DFT results

Compound & Space group & System & Functional & Result & experiment \\
\hline
CuCrO$_5$P & C2/c, No. 15 & - & r2SCAN+U & maximum spin polarization of the current over all directions 0.0 %; maximum altermagnetic spin splitting 0.00 eV; mean altermagnetic spin-splitting energy ⟨ΔE⟩ 0.000 eV; E(lowest non-altermagnetic order) − E(lowest altermagnetic order) -3.4 meV per magnetic atom & - \\
Fe2Sc3Ga3S12 & P63 & - & r2SCAN & atomic volume 21.6 Å^3/atom & - \\
AlCrSbO6 & P42nm & - & r2SCAN+U & largest atom-resolved magnetic moment 1.76 Bohr magnetons; μ_0M_s 0.00 T; energy change from FM to the most stable non-FM ordering -2 meV per magnetic atom & - \\
MnCaO$_2$ & I4$_1$/amd, No. 141 & - & r2SCAN+U & net magnetization 0.00 μB/atom & - \\
InCa$_4$Br$_2$Cl & I4/mmm, No. 139 & - & r2SCAN+rVV10 & net magnetization 0.00 μB/atom & - \\
AuAgMg & P6$_3$/mmc, No. 194 & - & r2SCAN & crystallographic density D$_x$ 10.35 g cm⁻³; formation energy ΔE$_{cp}$ relative to the most competing phases 38 meV atom⁻¹; E$_{coh}$ 3.04 eV per atom; total DOS at the Fermi energy 0.29 per eV per atom & - \\
Pb$_5$PdCs$_3$Te & P2$_1$/m, No. 11 & - & r2SCAN+rVV10, from the Fermi surface & average unscreened plasma frequency 1.80 eV & - \\
thallium antimony telluride & C2/c, No. 15 & - & r2SCAN+rVV10 & crystallographic density D$_x$ 6.87 g cm⁻³; E$_{coh}$ 2.73 eV per atom; total DOS at the Fermi energy 0.027 per eV per atom & TlSbTe2 (R-3m): density = 7.26 g/cm³ \\
NbFeMn$_2$O$_6$ & R3, No. 146 & - & r2SCAN+U & crystallographic density D$_x$ 5.22 g cm⁻³ & - \\
Lu4Y2O9 & C2/m & - & HSE06 & calculated min. direct gap 5.70 eV & - \\
Cs2MnFeCl6 & C2/m & - & r2SCAN+U & crystallographic density D$_x$ 3.58 g cm⁻³; formation energy ΔE$_{cp}$ relative to the most competing phases 8 meV atom⁻¹ & - \\
Zn$_3$Cs$_2$TeS$_3$ & P2$_1$/c, No. 14 & - & HSEsol & calculated bandgap 3.53 eV & - \\
LaTe$_2$S & Cmcm, No. 63 & - & optB86b-vdW & net magnetization 0.00 μB/atom & - \\
SnLuCsS$_4$ & R-3, No. 148 & - & r2SCAN+rVV10 & bulk modulus K 27 GPa & - \\
NaHfON & R3m & - & r2SCAN+rVV10 & atomic volume 12.4 Å^3/atom & - \\
vacancy-ordered double perovskite Cs2PdBr6 & Fm-3m & - & HSE06 & calculated bandgap 1.50 eV & band gap = 1.58 eV (single crystal, diffuse reflectance) \\
Mn$_3$Rb$_2$F$_{12}$ & R-3m, No. 166 & - & r2SCAN+U & calculated bandgap 1.82 eV & - \\
dicalcium manganate & I4/mmm, No. 139 & - & r2SCAN+U & volumetric swelling on magnesium uptake 19.5 %; average magnesium insertion voltage 1.62 V; avg. E$_{bind}$ of interstitial Mg 3.24 eV per atom; decomposition energy after filling with magnesium (negative if stable) 67 meV atom⁻¹; average voltage V$_{ave}$ on Mg uptake 1.62 V & - \\
PdNiRb$_2$F$_6$ & P4/mmm, No. 123 & - & r2SCAN+U & atomic volume 14.8 Å^3/atom & - \\
rubidium ferrite & P4$_1$2$_1$2, No. 92 & transition: Néel & r2SCAN+U fit to orders, mean field & mean-field T_N from exchange constants fitted to magnetic orderings 1337 K & - \\
In2TeSe2 & I41md & - & r2SCAN+rVV10 & bulk modulus K 18 GPa & - \\
LuCu3S4 & R3m & - & r2SCAN & atomic volume 18.0 Å^3/atom & - \\
silver perrhenate & Cmcm, No. 63 & - & r2SCAN & atomic volume 16.9 Å^3/atom & AgReO4 (I41/a): volume = 14.18 Å³/atom (297 K, diffraction) \\
CrAlO$_3$ & R3c, No. 161 & transition: Curie & r2SCAN+U fit to orders, Monte Carlo & Curie temperature T$_C$ by total-energy mapping 68 K & - \\
perovskite KCoF3 & Pm-3m & - & r2SCAN & E$_f$ -2.62 eV per atom & - \\
Ba2SnTeS2 & Cm & - & r2SCAN+rVV10 & atomic volume 33.9 Å^3/atom & - \\
antimony phosphate & P2$_1$/m, No. 11 & - & r2SCAN+U & E$_f$ -2.12 eV per atom & - \\
Co4BP3 & Pm & - & r2SCAN & E$_f$ -0.39 eV per atom & - \\
PtMnGe & Pnma, No. 62 & spin-restricted & r2SCAN & E$_f$ 0.11 eV per atom & - \\
LiGeTaO$_5$ & C2/c, No. 15 & - & HSE06 & calculated min. direct gap 5.50 eV & - \\
IrPtO$_4$ & Cmmm, No. 65 & - & r2SCAN & E$_f$ -0.76 eV per atom & - \\
LiLuTe2 & P-3m1 & - & r2SCAN & calculated min. direct gap 2.36 eV & - \\